Formula & Space group & Case & Theory & Theoretical band-gap energy [eV] & measured \\
\hline
hexagonal diamond silicon & - & (10-10) in-plane biaxial strain of +1.5% & rSCAN & 0.37 & unstrained Si (4-layer polytype, P63/mmc): band gap 1.2 eV (optical transmission) \\
InGaAlP3 & Cmc21, #36 & - & r2SCAN & 1.66 & - \\